DFT (PBE) run on tetragonal calcium cobalt phosphide (CaCo₂P₂) in I4/mmm, tetragonal, neutral Co-on-P antisite defect, 25-atom cell finished: DOS within ~0.4 eV of E_F = 0.752 states/eV per atom, spin polarization around the Fermi energy = 2.15 %, total magnetic moment per cell = 4.702 Bohr magnetons, largest atomic spin magnetic moment = 0.786 Bohr magnetons
PBE+D3(BJ) run on hexagonal ordered Ta₀.₅Nb₀.₅WSe₄ in P6̄m2, hexagonal, neutral Se vacancy defect (site 4 of 4), 36-atom cell finished: DOS within ~0.4 eV of E_F = 0.419 states/eV per atom
DFT-LDA run on tetragonal lanthanum manganese silicide (LaMnSi) in P4/nmm, tetragonal finished: DOS within ~0.4 eV of E_F = 0.956 states/eV per atom, spin polarization around the Fermi energy = -40.03 %, largest atomic spin magnetic moment = 1.773 Bohr magnetons [experimental value: ordered moment 3.27 μB (powder, for Mn, 1.4 K, neutron diffraction)]
DFT (PBE) run on AuCu3-type LuPd₃, neutral Pd-on-Lu antisite defect, 32-atom cell (remark: doubtful) finished: DOS within ~0.4 eV of E_F = 0.661 states/eV per atom
DFT-LDA run on hexagonal tungsten aluminum nitride (W₂AlN) in P6₃/mmc, hexagonal, neutral W vacancy defect, 32-atom cell finished: DOS within ~0.4 eV of E_F = 0.562 states/eV per atom
DFT-LDA run on cubic Nb₃Sn (remark: doubtful) finished: DOS within ~0.4 eV of E_F = 1.082 states/eV per atom
DFT (PBE) run on ZrTiSi2 in Pmn21, Al substituting for Si (next to 2 Si, 4 Ti and 3 Zr), 1 in 16 finished: DOS within ~0.4 eV of E_F = 0.374 states/eV per atom
DFT-LDA run on orthorhombic TaWGe₂Si₂ in Amm2, orthorhombic, Al incorporated on the Ge sublattice (next to 5 Si, 2 Ta and 3 W), 1 in 12 finished: DOS within ~0.4 eV of E_F = 0.283 states/eV per atom